| Formula | Space group | Case | Method | Remark | Result | experiment |
|---|---|---|---|---|---|---|
| KSbS₂ | C2/c | - | PBEsol | - | static ε_r 15.5 | - |
| SnGeSi₂O₈ | C2 | - | LDA | - | bulk modulus B_0 18 GPa | - |
| MgPbO₂ | P4mm | 2D slab, layer count 2 | HSE06@PBE | - | calculated lowest direct bandgap 3.385 eV | - |
| trigonal In₂S₃ | P3̄m1 | 2D slab, 1-layer slab | PBE+D3(BJ) | - | valence band maximum below the vacuum level 6.87 eV | - |
| ordered CuCl₀.₅Br₀.₅ | Pmc2₁ | (0 1 0) slab, 19.9 Å thick film | r²SCAN | - | E_vac − E_CBM 3.99 eV | - |
| diamond-cubic Ge | Fd-3m | (001) surface, 17.3 Å film, hydrogen-capped | HSE06 | - | E_vac − E_CBM 3.73 eV | - |
| B12Ge2C | Cm | - | PBEsol | - | crystallographic density D_x 3.382 g/cm^3; mean nearest-neighbour (NN) spacing 1.705 Å; unit-cell edge length a 8.717 Å; b lattice parameter 5.982 Å; unit-cell parameter c 5.886 Å; cell angle beta (conventional cell) 113.3 ° | - |
| LiNbO2 | P63/mmc | N substituting for O, 1 in 16 | WC | doubtful: it includes the strain energy of another functional's geometry | ΔE_sub 2.97 eV | - |
| rosiaite-type PbSb₂O₆ | - | - | SevenNet-0 (machine-learned potential) | - | bulk modulus B_0 87 GPa | - |
| SnSi₅Ge₅C | Pm | - | PBEsol | - | N(E) within ~0.4 eV of E_F 0.126 states/eV per atom | - |
| In2GaAs3 | P3m1 | neutral As vacancy (next to 3 Ga and 1 In), 24-atom cell | r²SCAN | - | calculated energy separation between the highest filled and lowest empty states 0.000 eV | - |
| Ge₇C | Cm | substitutional aluminum on the germanium site (site 6 of 7), 3.57% Al doping | GFN1-xTB (tight binding) | doubtful: this method may have relaxed the cell to another structure than the given one | N(E) within ~0.4 eV of E_F 0.231 states/eV per atom | - |
| Co₃RuSi₈ | Pm3̄m | - | PET-OMat-S (machine-learned potential) | - | bulk modulus B_0 173 GPa | - |
| Sb4SeTe5 | Cm | (010) surface, 4.2 Å film | r²SCAN | - | E_vac − E_CBM 3.50 eV | - |
| T2-MgAl₂C₂ | - | (101̄1) slab, 5.2 Å thick film | r²SCAN | - | E_vac − E_CBM 2.12 eV | - |
| SiGe7 | P-43m | - | GFN1-xTB (tight binding) | - | calculated band gap E_g 0.18 eV | - |
| ordered Hf₀.₅Ti₀.₅O₂ | I4₁/amd | - | r²SCAN | - | atomic volume 12.1 Å³/atom | - |
| HfSnO4 | P21/m | (010) surface, 3.5 Å film | HSE06@PBE | - | E_vac − E_CBM 4.49 eV | - |
| Ti₃VO₈ | C2/m | - | PBEsol | - | formation enthalpy -2.92 eV atom⁻¹ | - |
| Li₅NCl₂ | R3̄m | (112̄0) slab, 3.6 Å thick film | r²SCAN | - | E_vac − E_CBM 1.65 eV | - |
| Nb₂WCrN₂ | P4mm | (1 1 0) slab, 6.5 Å thick film | r²SCAN | doubtful | WF 3.77 eV | - |
| gamma-brass Au₅Cd₈ | - | - | PBE+D3(BJ) | doubtful | N(E) within ~0.4 eV of E_F 0.215 states/eV per atom | - |
| BePdF₆ | R3̄ | (112̄0) slab, 4.8 Å thick film | PBE | - | valence band maximum below the vacuum level 9.38 eV | - |
| 3R-MoSe₂ | R3m | - | HSE06@PBE | - | calculated band gap E_g 1.15 eV | MoSe2 (3-layer polytype, R3m): optical gap = 1.51 eV (nanostructure, 2 layers, photoluminescence) |